Ti5B2Si (I4/mcm, No. 140), at the lattice parameters of V5B2Si | DFT-PBEsol | electronic DOS in a window of about ±0.4 eV centered on the Fermi energy: 1.091 states/eV per atom
CrBiS2Br2 (Pmm2, No. 25), ε = +3.6% along [010], all other strain components zero | vdW-DF2 | net spin moment: 0.50 μB per atom
3R-TaSe2 (R3m) | PBE+D3(BJ) | average volume per atom: 21.2 Å3/atom [experiment: TaSe2 (P63/mmc): volume 21.67 Å³/atom (diffraction)]
ordered Sn1.5Si1.5P4 (P-6, No. 174), at 1.5 GPa | DFT-PBEsol | volumetric change: -2.606 %
Zr2VRu3Si3 (Amm2) | PET-OMat-S (machine-learned potential) | frequency of the lowest Γ-point optical mode (negative values denote imaginary frequencies): 103.2 1/cm
ordered CdS0.25Se0.75 (P4/mmm, No. 123) | DFT-PBEsol | calculated energy band gap: 0.00 eV
NbZrSr2O6 (P4/mmm, No. 123) | MACE-MPA-0 (machine-learned potential) | polycrystalline shear modulus in the Voigt-Reuss-Hill approximation: 77.58 GPa | Young's modulus (Voigt–Reuss–Hill average): 200.1 GPa | polycrystalline Poisson's ratio ν (Hill average): 0.290 | polycrystalline longitudinal elastic wave velocity vl: 7.015 km s⁻¹ | polycrystalline transverse sound velocity: 3.816 km s⁻¹ | elastic Debye temperature θD: 523.5 K
Hf2ZrBa3O9 (P4/mmm, No. 123), at the lattice parameters of Ba3ZrTi2O9 | DFT-PBEsol | electron band mass: 0.47 m₀